| crystal | symmetry | theory | result | measured |
|---|---|---|---|---|
| Ra2ZrSe4 | I4/mmm | r2SCAN | formation enthalpy -2.01 eV per atom | - |
| Cs2CdPb4 | Imm2 | r²SCAN+rVV10 | volume per atom 47.9 Å3/atom | - |
| SrAu2 | P6/mmm | PBEsol | calculated band gap Eg 0.00 eV | - |
| HfReTc | Imma | r2SCAN | volume per atom 16.9 Å3/atom | - |
| TaNbSe2S4 | P21/m | r²SCAN+rVV10 | net spin moment 0.00 μB per atom | - |
| Li2GeTeO6 | R3 | HSE06 | calculated band gap Eg 4.97 eV | band gap 4.65 eV (powder, diffuse reflectance) |
| tetragonal LaOCl | P4/nmm | HSE06 | calculated Eg (direct) 5.68 eV | - |
| CaPdSn2 | Cmcm | r2SCAN | planar-surface αs 44 %; −ε′/ε″ (633 nm) 0.00; reflectance (633 nm) 50 %; daylight transmittance at a film thickness of 10 nm 26 % | - |
| SrBeH4 | I41/amd | r²SCAN+rVV10 | volume per atom 10.5 Å3/atom | - |
| Rb4WO5 | C2 | r²SCAN, for its lowest face | surface energy 0.30 J m⁻² | - |
| MgGeF6 | R-3 | HSE06 | calculated Eg (direct) 8.73 eV | - |
| RbBS4 | C2/c | r²SCAN+rVV10 | calculated band gap Eg 2.37 eV | - |
| Ruddlesden–Popper La2Ag2Ti3O10 | - | r²SCAN, of the electrons alone | refr. index 2.362; birefringence δ 0.010 | - |
| NaBa2H2I3 | I4/mmm | r2SCAN | volume per atom 31.6 Å3/atom | - |
| CrCl2 | Pnnm | r²SCAN+rVV10 | separation ΔE between the top valence band and the next lower band at the hole band edge 0.34 eV; closest approach in energy of the next band to the lowest conduction band in the vicinity of the CBM 0.00 eV; smallest energy separation to the next band among states near the valence band maximum 0.00 eV | - |
| YZn2 | Imma | r²SCAN, from the Fermi surface | ⟨ωp⟩ 4.11 eV | - |